Simulation summary

Pt$_{4}$SeS$_{7}$ (space group P3m1), 2D sheet, 2 ML by LDA (remark: doubtful) -> electron affinity (EA) 4.87 eV
(100) indium surface (space group I4/mmm), d$_{slab}$ = 16.8 Å by LDA -> WF 4.11 eV [experimental value: In (I4/mmm): work function 4.2 eV (clean surface in vacuum)]
Li$_{2}$AuP (space group P6$_{3}$/mmc), Cd$_\text{Li}$ center, site fraction 1/16 by WC (remark: doubtful: it includes the strain energy of another functional's geometry) -> ΔE$_{sub}$ 1.92 eV
(11$\bar{2}$0) MgZnO$_{2}$ surface (space group R3m), d$_{slab}$ = 6.5 Å by PBE -> computed bandgap 2.10 eV [experimental value: MgZnO2 (alloy, P63mc): band gap 4.5 eV (film)]
Ga2AsSb, (11-20) film, about 8 Å thick ({110} on the underlying cubic axes), with N for the outermost As by HSEsol -> electron affinity (EA) 4.29 eV
Mg$_{2}$SnSiN$_{4}$ (space group I$\bar{4}$), neutral Si$_\text{i}$ center, relative to the pure elements, supercell of 32 atoms by PBE (remark: doubtful: it includes the strain energy of another functional's geometry) -> E$_{f}$ 5.09 eV
Sc3CdC (space group Pm-3m) by PBE (remark: doubtful) -> density of electronic states g(E) within roughly 0.4 eV on either side of the Fermi level 0.885 states/eV per atom
(11$\bar{2}$0) WSiC$_{2}$ surface (space group P3m1), d$_{slab}$ = 7.7 Å by r2SCAN -> WF 4.61 eV